Task: estimate the DFT (PBEsol) result for LiMnO$_2$ (lithium manganese(III) oxide) (Pmmn) (+0.5% isotropic strain within the (010) plane).
Answer: magnetic moment 0.0 μB per atom

Task: estimate the RPBE result for MnGeO$_3$ (manganese metagermanate) (R3c).
Answer: magnetic moment 0.0 μB per atom

Task: estimate the revPBE result for TiCdH$_3$F$_3$ (Pmmm) (ε_[010] = -1.2%, uniaxial).
Answer: magnetic moment 0.0 μB per atom

Task: estimate the DFT (PBE) result for CoPtPdNi (Cmmm) (+1% uniaxial strain along [001]).
Answer: magnetic moment 0.8 μB per atom

Task: estimate the PBE+U result for CaB$_2$MnO$_6$ (R-3).
Answer: magnetic moment 0.3 μB per atom

Task: estimate the DFT-LDA result for NiCo$_2$Fe (P4/mmm) (ε_[100] = +2%, uniaxial).
Answer: magnetic moment 1.5 μB per atom

Q: What does WC give for MnFeCoNi9 (Amm2)?
A: The magnetic moment is 1.1 μB per atom.

Q: What does DFT-LDA give for NbVO$_4$ (I-4m2)?
A: The magnetic moment is 0.3 μB per atom.

Task: estimate the DFT (PBEsol) result for Mn$_4$ScEuP$_4$ (P2/m) (ε_[010] = +1.6%, uniaxial).
Answer: magnetic moment 1.4 μB per atom

Q: What does PW91 give for Pt$_5$CoPdMn (Pmm2) (at the lattice parameters of MnPdCoNi$_5$)?
A: The magnetic moment is 0.6 μB per atom.

Task: estimate the r2SCAN meta-GGA result for NiVSi (F-43m) (sheared by +3.38% between the [001] and [110] axes).
Answer: magnetic moment 0.3 μB per atom

Task: estimate the PBE+U result for Sn$_3$EuSr (Pnna).
Answer: magnetic moment 1.4 μB per atom

Task: estimate the r2SCAN meta-GGA result for Co (Fm-3m).
Answer: magnetic moment 1.9 μB per atom
Experimentally, it has a saturation moment per atom of 1.7 μB (fcc, bulk phase value).

Q: What does DFT (PBE) give for TiKOTe (Pmm2) (-1% isotropic strain within the (010) plane)?
A: The magnetic moment is 0.3 μB per atom.

Q: What does r²SCAN+rVV10 give for TiCrCN (Cm) (-1.5% isotropic strain within the (001) plane)?
A: The magnetic moment is 0.0 μB per atom.

Q: What does LDA (VWN) give for CrAgTe$_2$ (R3m) (+3% (0001) biaxial strain, out-of-plane dimension fixed)?
A: The magnetic moment is 0.8 μB per atom.

Task: estimate the AM05 result for MnCo3Ni (R3m).
Answer: magnetic moment 0.8 μB per atom

Task: estimate the DFT-LDA result for MnFeNi6 (P4/mmm) (+0.8% biaxial strain in the (001) plane).
Answer: magnetic moment 1.1 μB per atom

Task: estimate the HSE06 hybrid DFT result for Pb2MnHgO4 (P4/mmm) (at 7.5 GPa).
Answer: magnetic moment 0.0 μB per atom

Task: estimate the DFT (PBE) result for NiPtCoFe (Pmmm).
Answer: magnetic moment 1.4 μB per atom
In experiments on Fe0.25Co0.25Ni0.25Pt0.25 (alloy, Fm-3m), the saturation moment per atom is 1.464 μB (magnetization isotherm at 50 K).

Task: estimate the TPSS result for Ni$_4$Pt$_4$CoFe$_3$ (Pmm2).
Answer: magnetic moment 1.3 μB per atom

Task: estimate the PBE+U result for Sn$_2$NiSr$_2$O$_7$ (P-42$_1$m).
Answer: magnetic moment 0.0 μB per atom

Task: estimate the vdW-DF-C09 result for Fe2Co2N (P4/mmm) (at 10 GPa).
Answer: magnetic moment 1.5 μB per atom

Task: estimate the r2SCAN meta-GGA result for NiCu$_2$Se$_3$ (P-6m2) (at a pressure of 1.5 GPa) (remark: doubtful).
Answer: magnetic moment 0.2 μB per atom

Q: What does DFT (PBEsol) give for VMnBa$_2$O$_6$ (Pmm2) (+3% (001) biaxial strain, out-of-plane dimension fixed)?
A: The magnetic moment is 0.4 μB per atom.

Task: estimate the LAK result for CoMnAs$_4$ (P2/m) (+2% isotropic strain within the (001) plane).
Answer: magnetic moment 0.4 μB per atom

Q: What does DFT-LDA give for B20 MnSi (P213) (-0.75% biaxial strain in the (001) plane)?
A: The magnetic moment is 0.3 μB per atom.
In the lab, unstrained MnSi (cubic B20, P213) shows a saturation moment per atom of 0.2 μB (single crystal, SQUID magnetometry).

Task: estimate the DFT (PBE) result for EuSrHfSnO6 (F-43m).
Answer: magnetic moment 0.7 μB per atom

Task: estimate the DFT (PBE) result for colquiriite-type CrCaLiF$_6$ (ferromagnetic).
Answer: magnetic moment 0.3 μB per atom

Q: What does DFT (PBE) give for O3-type sodium chromium disulfide (-3% (0001) biaxial strain, out-of-plane dimension fixed)?
A: The magnetic moment is 0.8 μB per atom.

Task: estimate the PW91 result for a 2D sheet of VS$_2$ (vanadium disulfide) (ε$_{biax}$ = +1.2% in plane) (remark: doubtful).
Answer: magnetic moment 0.1 μB per atom

Q: What does r2SCAN meta-GGA give for Fe$_5$Pt (P-3m1) (at the lattice parameters of PtCu$_5$)?
A: The magnetic moment is 2.4 μB per atom.